Simulation summary

An atomically thin sheet of Bi2OSe2 was studied in HSE06@PBE, where its EA equals 4.20 eV. Within r2SCAN meta-GGA, AlGaO3 [R32, No. 155] (-1.2% biaxial strain in the (10-10) plane) is found to have a volume per atom of 8.9 Å^3/atom. Within DFT (PBE), ordered Ga0.75Al0.25N [Cm, No. 8] (-3% biaxial strain in the (010) plane) is found to have an energy difference ΔE with respect to the unstrained lattice of 24.36 meV atom⁻¹ and a mean biaxial stress (tension positive) of -11.29 GPa. ordered Mg0.375Zn0.625S [Pm, No. 6] (-2% biaxial strain in the (100) plane) was studied in HSE06@PBE, where its calculated energy gap equals 3.56 eV. Mo4Se3Te5 [Pm] (-1% biaxial strain in the (001) plane) was studied in DFT-LDA, where its harmonic average of the effective mass of holes over crystal directions equals 1.360 m_e. MAX-phase GaMo2C (-3.6% biaxial strain in the (11-20) plane) was studied in PET-OMat-S (machine-learned potential), where its volume per atom equals 13.0 Å^3/atom. Within DFT (PBEsol), CoCdO3 [P4/mmm, No. 123] (started as P4/mmm) is found to have a density of states N(E) averaged over approximately E_F ± 0.4 eV of 0.592 states/eV per atom, a spin polarization near E_F of -66.07 % and a maximum local spin moment of 1.658 Bohr magnetons. Within PBE+U, TiSrO3 [R3m, No. 160] is found to have a volume per atom of 12.4 Å^3/atom. In experiments on TiSrO3 (Pm-3m), the volume is 11.91 Å³/atom (diffraction). In2ScSb2As [P-6m2, No. 187] was studied in TPSS, where its calculated energy gap equals 0.00 eV. Within DFT (PBE), Cd2TiGeO6 [R3] (on the lattice of Mg2TiGeO6) is found to have a mean nearest-neighbour (NN) spacing of 1.897 angstrom and an average distance from the Cd site to its 6 nearest neighbors of 2.225 angstrom. Within PBE+D3(BJ), PtSeTe [P3m1, No. 156] (at 1 GPa) is found to have a volume strain ε_V of -1.312 %. AlAgCaLi [F-43m, No. 216] (at 10 GPa) was studied in PET-OMAD-S (machine-learned potential), where its wavenumber of the lowest-lying optical phonon at the Brillouin zone centre (negative if imaginary) equals 159.3 cm-1. ZrTiO4 [Pmn21] (+3% uniaxial strain along [100]) was studied in DFT (PBE), where its energy difference ΔE with respect to the unstrained lattice equals 7.253 meV atom⁻¹ and its uniaxial tensile stress (negative in compression) equals 4.067 GPa. SnHgSTe [R3m, No. 160] was studied in WC, where its density of states N(E) averaged over approximately E_F ± 0.2 eV equals 0.413 states/eV per atom and its mean Fermi velocity ⟨v_F⟩ equals 6.511 10⁵ m/s. WSnS4 [P-6m2] was studied in rev-vdW-DF2 (remark: doubtful: it includes the strain energy of another functional's geometry), where its formation enthalpy equals -0.49 eV per atom. HfMoCN [R3m] was studied in TPSS, where its calculated energy gap equals 0.00 eV.